Formula	Symmetry	Case	Theory	Result	experiment
Tl2Pd3PtSe6	R-3m	-	r²SCAN	hole mass in the heaviest direction 2.04 mₑ; holes' distance to the next band at their edge 0.76 eV; holes' least distance to the next band, among the states near their edge 0.24 eV; distance from the holes' edge to the other spin's 0.00 eV	-
orthorhombic Al2S3 (aluminum sulfide)	#44	-	r²SCAN	energy of formation -1.24 eV/atom	Al2S3 (P61): formation enthalpy -172.9 kcal/mol (298 K, combustion microbomb calorimetry)
LiCuS	R-3m	-	HSE06	calculated band gap 2.46 eV	LiCuS (phase not stated): optical gap 2.5 eV (assuming forbidden direct transition, sputtered film, optical transmission and reflection)
tetragonal Ba2HfS4	#139	-	r2SCAN+rVV10	energy of formation -2.26 eV/atom	-
triclinic CdIn7Ga2ON9	#1	-	r²SCAN	energy of formation -0.29 eV/atom	-
cubic Tm8CAs6	#225	-	r²SCAN	bulk modulus 83 GPa	-
tetragonal Ti9Ge7	#121	-	r²SCAN	volume 15.8 Å³/atom	-
trigonal CaHfZrN3	#156	-	PBEsol	energy of formation -1.78 eV/atom	-
orthorhombic HgAsP	#33	temperature: 900, bands: hse06, carriers: electrons, doping: 19	r2SCAN's bands fitted to HSE06's (with spin-orbit coupling)	band gap of the bands used, in HSE06 with spin-orbit coupling 1.24 eV	-
α-aluminum oxyhydroxide	-	-	r²SCAN	static permittivity 8.0	-
orthorhombic PbCdSiTe4	#43	temperature: 300	Boltzmann equation in PET-MAD, on a structure that the potential relaxed and DFT didn't	share of the lattice thermal conductivity that is tunnelling between modes at 300 K by the Boltzmann equation in a learned potential 41.45 %; share of the heat-carrying phonons' scattering that is by four-phonon collisions at 300 K by the Boltzmann equation in a learned potential 15.2 %; free path beyond which half of the heat is carried at 300 K by the Boltzmann equation in a learned potential 42.9 nm; lattice thermal conductivity along a at 300 K by the Boltzmann equation in a learned potential 0.25 W/(m K); lattice thermal conductivity along b at 300 K by the Boltzmann equation in a learned potential 0.27 W/(m K); lattice thermal conductivity along c at 300 K by the Boltzmann equation in a learned potential 0.33 W/(m K)	-
orthorhombic TiNb2B	#59	-	r²SCAN	net moment 0.00 μB/atom	-
Th2Ge2NbN7	P-421m	-	Meep, on r2SCAN with the gap of HSE06	efficiency of a flat lens's zone at 532 nm 67 %	-
rhombohedral TiTaC2	#166	-	G0W0@r2SCAN	lifetime of electrons at 2 eV by G0W0 8.0 fs; inelastic mean free path of electrons at 2 eV by G0W0 3.9 nm; inelastic mean free path of electrons at 5 eV by G0W0 0.8 nm; lifetime of holes at 2 eV by G0W0 14.5 fs; inelastic mean free path of holes at 2 eV by G0W0 10.5 nm	-
L12 FePt3	#221	-	r²SCAN	bulk modulus 250 GPa	-
orthorhombic In2Se3 (indium(III) selenide)	#36	-	optB86b-vdW	volume 26.2 Å³/atom	In2Se3 (R-3m): volume 27.85 Å³/atom (diffraction)